Computed values

rock-salt SnTe, at 2 gigapascals by DFT (r2SCAN) => V/N 30.8 Å3/atom [expt.: SnTe (Fm-3m) at ambient pressure: volume = 31.45 Å³/atom (diffraction)]
Cl6 Mn1 Sn1 (No. 146), (0001) biaxial strain, ε_∥ = +3%, ε_⊥ = 0 by rev-vdW-DF2 => effective mass of electrons 1.15 m₀
GaSe (P-6m2) by PBE+D3(BJ) => lattice parameter a 3.774 angstrom, unit cell dimension c 15.84 angstrom, theoretical density 5.055 g/cm^3, average nearest-neighbour interatomic distance 2.460 angstrom [expt.: a = 3.755 Å (ε); GaSe (phase not stated): density = 5.03 g/cm³ (298 K)]
C1 Nb1 Ta1 (No. 10), biaxial ε_∥ = -1%, (001) plane by DFT-PBEsol => electronic DOS in a window of about ±0.2 eV centered on the Fermi energy 0.329 states/eV per atom, strain-induced change in total energy 4.705 meV atom⁻¹, half-trace of the in-plane stress tensor (compression negative) -5.014 GPa
As1 B12 C1 Mn1 (No. 46) by DFT-PBE => formation energy -0.01 eV/atom
C1 O6 Si2 (No. 5) by DFT-PBE => theoretical density 2.825 g/cm^3, average nearest-neighbour interatomic distance 1.499 angstrom, lattice parameter a 7.670 angstrom, b 4.888 angstrom, unit cell dimension c 5.149 angstrom, lattice angle β of the conventional cell 90.96 deg
CoNi3 (Cmmm), -2% biaxial strain in the (001) plane by DFT (r2SCAN) => electronic DOS in a window of about ±0.2 eV centered on the Fermi energy 0.982 states/eV per atom, average v_F 3.078 10⁵ m/s, spin polarization ratio near the Fermi energy -73.88 %, largest single-site spin moment (m_max) 1.886 μ_B [expt.: unstrained CoNi3 (alloy, Fm-3m): ordered moment = 1.9 μB (for Co, neutron diffuse scattering)]
Ag2 O8 Sn1 V3 (No. 9) by DFT (r2SCAN) => net magnetic moment μ 0.00 μB per atom
In2AlP3 (P3m1) by PET-OMat-S (machine-learned potential) => V/N 24.4 Å3/atom
La3 O6 Ti1 (No. 6) by MACE-MPA-0 (machine-learned potential) => lowest zone-center optical phonon frequency (negative if imaginary) 78.84 1/cm
hexagonal close-packed Ir by DFT-PBEsol => lattice parameter a 2.722 angstrom, unit cell dimension c 4.412 angstrom, theoretical density 22.55 g/cm^3, average nearest-neighbour interatomic distance 2.708 angstrom [expt.: Ir (native iridium, Fm-3m): density = 22.65 g/cm³]
Co1 Cu1 Ni1 (No. 44) by DFT-PBEsol => electronic DOS in a window of about ±0.2 eV centered on the Fermi energy 1.195 states/eV per atom, average v_F 2.316 10⁵ m/s, spin polarization ratio near the Fermi energy -73.29 %, largest single-site spin moment (m_max) 1.634 μ_B
Cd1 Se1 Te1 Zn1 (No. 160), [1-100], [0001] shear strain component = +3.6% by DFT-PBEsol => calculated E_g (direct) 0.631 eV
C6 Nb1 Ta3 Ti2 (No. 6), biaxial ε_∥ = +1.5%, (001) plane by DFT-PBE => longest Nb bond length in the first coordination shell 2.289 angstrom, (001) out-of-plane strain -0.910 %
B1 Be2 F2 K1 O3 (No. 155), under uniaxial strain of -1.6% in the [11-20] direction by PET-OMat-S (machine-learned potential) => V/N 12.4 Å3/atom [expt.: unstrained B1 Be2 F2 K1 O3 (R32): volume = 11.78 Å³/atom (diffraction)]
Zn6WTeN8 (Pm), +2.4% uniaxial strain along [001] by SevenNet-l3i5 (machine-learned potential) => V/N 12.9 Å3/atom